Calculated properties

Task: estimate the r2SCAN+rVV10 result for Cs2CeI2Br4 in I4/mmm (remark: has imaginary modes; without LO-TO splitting).
Answer: highest phonon wavenumber at q = 0 (without LO–TO splitting) 205 cm^-1

Task: estimate the DFT-r2SCAN result for orthorhombic SrAlON in No. 29 (remark: without LO-TO splitting).
Answer: highest phonon wavenumber at q = 0 (without LO–TO splitting) 814 cm^-1

Q: What does r2SCAN+rVV10 give for tetragonal zinc telluride (ZnTe) in No. 136 (remark: has imaginary modes; without LO-TO splitting)?
A: The highest phonon wavenumber at q = 0 (without LO–TO splitting) is 198 cm^-1.
Experimentally, ZnTe (F-43m) has a highest zone-centre phonon of 176.8 cm⁻¹ (inelastic neutron scattering at room temperature).

Q: What does DFT-r2SCAN give for rhombohedral CuGePS in No. 160 (remark: without LO-TO splitting)?
A: The highest phonon wavenumber at q = 0 (without LO–TO splitting) is 408 cm^-1.